Calculated properties

formula  space group  system  measured  functional  remark  result
Cu2InGaSe2S2  Fmm2  -1.5% uniaxial strain along [010]  Cu2InGaSe2S2 (alloy, I-42d): band gap 1.56 eV (nanostructure, 295 K, optical absorption)  DFT (PBEsol)  doubtful: the gap is so narrow that the bands may be crossed or inverted  computed smallest direct gap 0.108 eV
monoclinic lithium scandium tantalum oxide LiSc2TaO6  P21/c, no. 14  -  -  DFT (PBEsol)  -  bulk modulus 113 GPa
orthorhombic ordered Nb0.5Ta1.5Si  Fmm2, no. 42  -  -  DFT (PBEsol)  -  phonon-limited resistivity at 300 K 38.9 μΩ cm
Cs4RbCuO2S  P4/mmm  -  -  mBEEF  -  formation energy -1.16 eV per atom
orthorhombic Zr6Ta3IrRh2 intermetallic  Cmmm, no. 65  -  -  PET-MAD-S 1.6 (machine-learned potential)  -  highest zone-centre vibration of the computed cell 211.1 cm⁻¹; energy of mixing from Zr2TaRh and Zr2TaIr in the P4/mmm structure -3.876 meV/atom
Ag2Ge2Si2As5P  P1  -  -  HSE06 hybrid DFT  -  formation energy -0.02 eV per atom
tetragonal Hf2Zr8CuAu intermetallic  I4/mmm, no. 139  -  -  SevenNet-0 (machine-learned potential)  -  bulk modulus 101 GPa
monoclinic niobium aluminum indium carbide Nb6AlIn2C3  Cm, no. 8  -  -  r2SCAN meta-GGA  -  computed band gap 0.00 eV